First-principles data

CaSc2In3 (space group P4/mmm) by PBEsol => bulk modulus 58 GPa
Ni6InSb (space group P4/mmm), Sb_Ni⁰ (next to 8 Ni and 4 Sb), relative to the pure elements, supercell of 32 atoms by r²SCAN+rVV10 => formation energy 2.9 eV
VSn3S6Se2 (space group P2/m), In_Sn (site 2 of 3), 1 in every 6 substituted by HSE06+D3(BJ) => density of states within about 0.4 eV of the Fermi level 0.164 states/eV per atom, spin polarisation near the Fermi level 38.91 %, net spin moment of the cell 1.265 μB, largest spin moment on one atom 1.207 μB
Pd6SnBi2 (space group Cm) by HSE06 => density of states within about 0.4 eV of the Fermi level 0.268 states/eV per atom
MoInO4 (space group Cmmm) by r2SCAN => formation energy -2.0 eV/atom
TiAuCu2 (space group Fm-3m) by OFR2 => volume 14 Å³/atom
NbIrCo (space group P6_3/mmc) by LDA => volume 13 Å³/atom
FrCdP (space group P4/nmm), (100) facet, thickness t = 11.2 Å by mBEEF => electron affinity 2.6 eV
1T-titanium(IV) selenide (space group P-3m1) by vdW-DF => density of states within about 0.4 eV of the Fermi level 0.361 states/eV per atom
orthorhombic lanthanum manganese oxide by BEEF-vdW => largest spin moment on one atom 3.661 μB; vs lab value: ordered moment = 3.87 μB (orthorhombic, for Mn)
ordered Hf0.25Zr0.75TiAs (space group Amm2) by PBEsol => bulk modulus 150 GPa
Mg2CrMn3S8 (space group R-3m), neutral Mn vacancy, 28-atom cell, from the pure elements by MS-PBEl (remark: doubtful: it includes the strain energy of another functional's geometry) => formation energy 1.5 eV
ordered In0.8Al0.2N (space group I-4m2) by SCAN => mean electron effective mass 0.06 m_e
ordered Mg0.5Cd0.25Zn0.25O (space group I-42m) by HSE06 => calculated widest gap near the Fermi level 2.989 eV, calculated gap between filled and empty levels 2.989 eV
Ba3Cr2S6 (space group R-3c), Cs_Ba, 1 in every 12 substituted by HISS (remark: not the ground state) => calculated widest gap near the Fermi level 1.943 eV, net spin moment of the cell 23 μB, largest spin moment on one atom 3.089 μB
RuNi3Al4 (space group P4/mmm), (110) facet, thickness t = 10.4 Å by PET-OMat-S (machine-learned potential) => surface energy 1.7 J/m2
GdCu2 (space group Fd-3m) by PBEsol+SOC => density of states within about 0.4 eV of the Fermi level 1.154 states/eV per atom, largest spin moment on one atom 6.824 μB, largest orbital moment on one atom, in size 0.070 μB
perovskite CaNbO3, (100) facet, thickness t = 11.3 Å by PBEsol => surface energy 1.4 J/m2
Ta8Ru (space group I4/mmm), (100) facet, thickness t = 9.7 Å by HISS => calculated band gap 0.0 eV
NbRh2Cu (space group P4/mmm) by PBEsol => density of states within about 0.4 eV of the Fermi level 0.333 states/eV per atom
ordered W0.75Mo0.25S0.5Te1.5 (space group Pmm2), Sb_W (site 3 of 3), 1 in every 6 substituted by HSE06 (remark: doubtful: it includes the strain energy of another functional's geometry) => substitution energy 3.2 eV
AlAsSiS (space group P3m1) by PET-MAD-S 1.6+D3(BJ) (machine-learned potential) => formation energy -0.6 eV/atom
NbWO4 (space group I4_1md), (110) facet, thickness t = 7.3 Å by PBEsol => work function 4.9 eV
Cr2CuAgSbS6 (space group C2) by HSE06 => largest spin moment on one atom 2.976 μB, energy of mixing from Cr2Ag2SbS6 and Cr2Cu2SbS6 in the C2/m structure 8.051 meV/atom
Zr4GaN2S (space group P-6m2), Bi substituting for Zr (site 2 of 2), 1 in 16 by r²SCAN+SOC => density of states within about 0.4 eV of the Fermi level 0.369 states/eV per atom
UBi2O6 (space group P-3m1), (11-20) facet, thickness t = 3.9 Å by HISS => ionization energy 7.4 eV
ordered Ta0.75Nb0.25Co2 (space group P-4m2), Mo_Ta (next to 12 Co and 4 Ta), 1 in every 6 substituted by LDA => density of states within about 0.4 eV of the Fermi level 1.610 states/eV per atom, net spin moment of the cell 0.095 μB, largest spin moment on one atom 0.008 μB
pyrite-type palladium dinitride, Ru_Pd, 1 in every 16 substituted by r2SCAN => lattice constant a 4.963 Å, mean distance from the doped site to its 6 nearest neighbours 2.095 Å, change in volume per atom -3.177 %
HfNi2B2 (space group I4/mmm), V_Ni⁰, relative to the pure elements, supercell of 25 atoms by r2SCAN => formation energy 2.5 eV
Nb2SC MAX phase (space group P63/mmc), (11-20) surface, 6.5 Å film by r2SCAN => mean distance to the nearest neighbour 2.235 Å, distance between the film's outermost nuclei 5.566 Å, shortest distance between two atoms 2.107 Å
InMn2GaO6 (space group R3) by HSE06 => calculated gap between filled and empty levels 1.416 eV, largest spin moment on one atom 4.255 μB
Mn3P (space group I-4) by PBEsol => volume 11 Å³/atom; vs lab value: volume = 12.13 Å³/atom (diffraction)